Task: estimate the r2SCAN with independent particles and HSE06's gap result for Y3In2Ga3O12 garnet.
Answer: Abbe number 42.4

Q: What does r2SCAN with independent particles and HSE06's gap give for Al1 B2 O6 Sc1 in R-3?
A: The Abbe number is 63.7, the spread of the onset of absorption between polarisations is 0.06 eV, the electronic permittivity by independent particles is 3.13, the limiting solar efficiency of a film 500 nm thick is 0.0 % and the absorption coefficient at 589 nm is 0.00 per μm.

Q: What does r2SCAN with independent particles and HSE06's gap give for BaGa2GeSe6 in P1?
A: The Abbe number is 8.93, the spread of the onset of absorption between polarisations is 0.20 eV, the electronic permittivity by independent particles is 6.39, the limiting solar efficiency of a film 500 nm thick is 5.1 % and the absorption coefficient at 589 nm is 0.00 per μm.

Q: What does r2SCAN with independent particles and G0W0's gap give for MgGa2GeN4 in Pmn21?
A: The Abbe number is 31.6, the spread of the onset of absorption between polarisations is 0.10 eV, the electronic permittivity by independent particles is 4.52, the limiting solar efficiency of a film 500 nm thick is 0.0 % and the absorption coefficient at 589 nm is 0.00 per μm.

Task: estimate the an independent-particle absorption spectrum (r2SCAN, shifted to HSE06's gap) result for Mg3 Mo1 O6 in R-3.
Answer: Abbe number 15.2, long-wave birefringence by independent particles 0.025, spread of the onset of absorption between polarisations 0.00 eV, long-wave refractive index by independent particles 2.12, electronic permittivity by independent particles 4.49 and limiting solar efficiency of a film 50 nm thick 0.0 %

Task: estimate the r2SCAN with independent particles and HSE06's gap result for elpasolite Rb2KGaF6 in Fm-3m.
Answer: Abbe number 107.3, spread of the onset of absorption between polarisations 0.00 eV, electronic permittivity by independent particles 2.04, limiting solar efficiency of a film 500 nm thick 0.0 % and absorption coefficient at 589 nm 0.00 per μm

Q: What does r2SCAN with independent particles and HSE06's gap give for calcium azide in Fddd?
A: The Abbe number is 24.6, the spread of the onset of absorption between polarisations is 0.18 eV, the electronic permittivity by independent particles is 3.61, the limiting solar efficiency of a film 500 nm thick is 0.0 % and the absorption coefficient at 589 nm is 0.00 per μm.

Q: What does r2SCAN with independent particles and HSE06's gap give for H5 Mg1 Rb3 in I4/mcm?
A: The Abbe number is 22.2, the spread of the onset of absorption between polarisations is 0.00 eV, the electronic permittivity by independent particles is 2.64, the limiting solar efficiency of a film 500 nm thick is 0.0 % and the absorption coefficient at 589 nm is 0.00 per μm.

Q: What does r2SCAN+U+rVV10 with independent particles and r2SCAN+U+rVV10's gap give for Br9 Cs3 Mo2 in P6_3/mmc?
A: The Abbe number is 16.2 and the electronic permittivity by independent particles is 3.88.

Q: What does r2SCAN+rVV10 with independent particles and HSE06's gap give for Cu2 O2 Sr1 in I4_1/amd?
A: The Abbe number is 11.7, the spread of the onset of absorption between polarisations is 0.18 eV, the electronic permittivity by independent particles is 5.03, the limiting solar efficiency of a film 500 nm thick is 3.2 % and the absorption coefficient at 589 nm is 0.00 per μm.

Task: estimate the r2SCAN with independent particles and HSE06's gap result for orthorhombic gadolinium scandate.
Answer: Abbe number 45.8, spread of the onset of absorption between polarisations 0.19 eV, electronic permittivity by independent particles 4.08, limiting solar efficiency of a film 30 nm thick 0.0 % and absorption coefficient at 589 nm 0.00 per μm

Task: estimate the r2SCAN with independent particles and HSE06's gap result for TeO2 in P212121.
Answer: Abbe number 19.7, spread of the onset of absorption between polarisations 0.02 eV, electronic permittivity by independent particles 4.99, limiting solar efficiency of a film 500 nm thick 0.0 % and absorption coefficient at 589 nm 0.00 per μm
Experimentally, TeO2 (alpha, tetragonal paratellurite, P41212) has an electronic permittivity of 5.38 (single crystal, along c, 300 K, FT-IR reflectance).

Q: What does r2SCAN with independent particles and HSE06's gap give for In1 Na1 S2 in R-3m?
A: The Abbe number is 18.0, the spread of the onset of absorption between polarisations is 0.21 eV, the electronic permittivity by independent particles is 5.47, the limiting solar efficiency of a film 500 nm thick is 0.8 % and the absorption coefficient at 589 nm is 0.00 per μm.

Task: estimate the r2SCAN with independent particles and HSE06's gap result for H6 Mg2 Ru1 in Fm-3m.
Answer: Abbe number 31.6, spread of the onset of absorption between polarisations 0.00 eV, electronic permittivity by independent particles 4.74, limiting solar efficiency of a film 500 nm thick 0.0 % and absorption coefficient at 589 nm 0.00 per μm

Task: estimate the r2SCAN with independent particles and HSE06's gap result for Cs1 H3 Mg1 in R-3m.
Answer: Abbe number 23.7, spread of the onset of absorption between polarisations 0.66 eV, electronic permittivity by independent particles 3.29, limiting solar efficiency of a film 500 nm thick 0.0 % and absorption coefficient at 589 nm 0.00 per μm

Q: What does r2SCAN with independent particles and HSE06's gap give for PbTi(BO3)2 in R-3?
A: The Abbe number is 22.4, the spread of the onset of absorption between polarisations is 0.03 eV, the electronic permittivity by independent particles is 4.26, the limiting solar efficiency of a film 500 nm thick is 0.0 % and the absorption coefficient at 589 nm is 0.00 per μm.